Computed values

| formula | symmetry | expt. | functional | result |
|---|---|---|---|---|
| Sc₃CuNi₂ intermetallic | P4/mmm, tetragonal | - | vdW-DF | density of states within about 0.2 eV of the Fermi level 0.724 states/eV per atom |
| TiS | P63/mmc | volume 15.18 Å³/atom (diffraction) | vdW-DF2 | volume 16.3 Å³/atom |